Ag₂CO₃ [P2₁/m], +1.5% axial strain in the [100] direction by PBEsol (remark: doubtful) -> hole effective mass (harmonic mean over directions) 1.070 m₀
ZnAl₂Se₄ [R3̄m] by HSE06+D3 -> lattice constant a 3.841 Å, lattice parameter c 38.77 Å, mass density 4.378 g/cm³, mean distance to the closest neighbouring atom 2.383 Å, shortest Al nearest-neighbour distance 2.291 Å, largest Al–ligand distance in the first coordination shell 2.459 Å; vs observed: ZnAl2Se4 (chalcopyrite type, I-4): density = 4.37 g/cm³
Ti₆NiAs₂ [P6̄2m] by PBEsol -> mean density of states in a window of roughly ±0.2 eV centred on E_F 0.794 states/eV per atom
Fe12Ga2SiGe [I4/mmm], spins ferromagnetic by r2SCAN -> magnetization M 1.7 Bohr magnetons per atom
CoCrS₂Br₂, atomically thin sheet, uniaxial ε = -1% along the shortest lattice translation by LDA -> conduction band minimum below the vacuum level 5.7 eV
NaHgS [C2/m] by WC -> calculated lowest direct bandgap 1.788 eV
SrNi₂Pb₂ [I4/mmm] by PBEsol -> mean density of states in a window of roughly ±0.2 eV centred on E_F 0.650 states/eV per atom
In₅GaP₃Sb₃ [P3m1] by PET-MAD-S 1.6 (machine-learned potential) -> Hill-averaged shear modulus G_H 25.53 GPa, VRH-averaged elastic modulus E 65.96 GPa, elastic modulus C11 90.34 GPa, elastic modulus C12 34.48 GPa, elastic modulus C13 30.70 GPa, elastic modulus C33 103.6 GPa
Ge₁₀SiC [Cm], under 2 GPa by r2SCAN -> largest C–ligand distance in the first coordination shell 2.199 Å, dilatation ΔV/V -2.340 %
Sc2In2P3F3 [C2], -3% uniaxial strain along [010] by r2SCAN -> atomic volume 20 Å³/atom
NbPd₃Pt₅ [Imm2] by PBEsol -> atomic volume 15 Å³/atom
L10 FePt by LDA -> formation energy per atom -0.2 eV/atom; vs observed: formation enthalpy = -45.9 kJ/mol (give or take 0.02)
Pt5Sn2 [P4/mmm], +2% uniaxial strain along [110], other dimensions held by SG4 -> mean density of states in a window of roughly ±0.2 eV centred on E_F 0.211 states/eV per atom, ΔE vs. the undeformed cell 6.480 meV atom⁻¹, uniaxial stress σ (positive in tension) 5.772 GPa
ordered In₀.₆Al₀.₄N [C2/m] by r2SCAN -> atomic volume 11 Å³/atom
ordered Si₂.₅Ge₁.₅C [Cm], under 6 GPa by GFN1-xTB (tight binding) -> mean density of states in a window of roughly ±0.2 eV centred on E_F 0.083 states/eV per atom
Mg₅HgS₄Se₂ [P3m1] by SevenNet-0 (machine-learned potential) -> wavenumber of the lowest-lying optical phonon at the Brillouin zone centre (negative if imaginary) 23.42 cm⁻¹
ScTi₄Mg₅ [P4/mmm] by PBEsol -> mass density 3.054 g/cm³, mean distance to the closest neighbouring atom 2.942 Å, lattice constant a 2.942 Å, lattice parameter c 22.49 Å, average Mg-site bond length (12 nearest neighbors) 3.023 Å
ordered Sr₀.₅Ca₀.₅Pd₄Sn₂ [I422], in the SrCaNi₈Sn₄ lattice by r2SCAN-L -> mean density of states in a window of roughly ±0.4 eV centred on E_F 0.363 states/eV per atom
ordered Ga₀.₇₅Al₀.₂₅P₀.₂₅As₀.₇₅ [Pmm2], +3% axial strain in the [100] direction by r2SCANh -> calculated bandgap energy 1.8 eV
RhCo₃Ni₂ [Amm2], -2.4% (001) biaxial strain by PBEsol -> magnetization M 1.2 Bohr magnetons per atom
FePd₂Ni [P2/m] by LDA -> mean density of states in a window of roughly ±0.2 eV centred on E_F 0.983 states/eV per atom, mean Fermi velocity ⟨v_F⟩ 2.997 10⁵ m/s, electron spin polarization in an energy window around E_F -69.85 %, largest atomic spin magnetic moment 2.924 μ_B
Cr₄CoNiB₄ [Pmmm], +2% (100) biaxial strain by PBEsol+DMFT -> largest paramagnetic-state d-shell local moment at long times 0.258 μ_B, largest equal-time local magnetic moment of any d shell 1.954 μ_B, effective mass enhancement 1.336
La₂Y₂PtCu₃ [Cm] by HSE06 -> calculated bandgap energy 0.0 eV
FeO2Br [C2/m] by PBEsol -> atomic volume 13 Å³/atom
Ta2Mo2S7Te [P3m1], -1% uniaxial strain along [1-100] by r2SCAN+D3(BJ) -> mean density of states in a window of roughly ±0.4 eV centred on E_F 0.350 states/eV per atom, ΔE vs. the undeformed cell 1.220 meV atom⁻¹, uniaxial stress σ (positive in tension) -1.887 GPa
RuPt [Pmma] by PBEsol -> mass density 17.32 g/cm³, mean distance to the closest neighbouring atom 2.685 Å, lattice constant a 4.407 Å, b lattice parameter 2.730 Å, lattice parameter c 4.720 Å, average Ru-site bond length (12 nearest neighbors) 2.715 Å
Ni₃Ag [Pm3̄m] by r2SCAN+SOC -> largest atomic spin magnetic moment 0.605 μ_B, magnitude of the largest atomic orbital magnetic moment 0.055 μ_B
TiSiO4 [Cmmm] by WC -> average electron effective mass 0.82 m₀
IrRuO₃ [Pm3̄m] by MACE-MPA-0 (machine-learned potential) -> wavenumber of the lowest-lying optical phonon at the Brillouin zone centre (negative if imaginary) -353.0 cm⁻¹
AgCuAlInS₄ [I4̄] by r2SCAN -> elastic modulus C33 91.23 GPa, elastic modulus C44 32.22 GPa, isotropic Poisson ratio (VRH) 0.352, longitudinal acoustic velocity (polycrystalline average) 4.961 km s⁻¹, aggregate shear-wave velocity V_S 2.372 km s⁻¹, θ_D from the mean sound velocity 287.3 K
CsKTeSe [P3m1], -1.2% uniaxial strain along [11-20] by WC -> calculated lowest direct bandgap 0.861 eV
CoPtNi₂Si₄ [Pm] by r2SCAN+rVV10 -> mean density of states in a window of roughly ±0.2 eV centred on E_F 0.258 states/eV per atom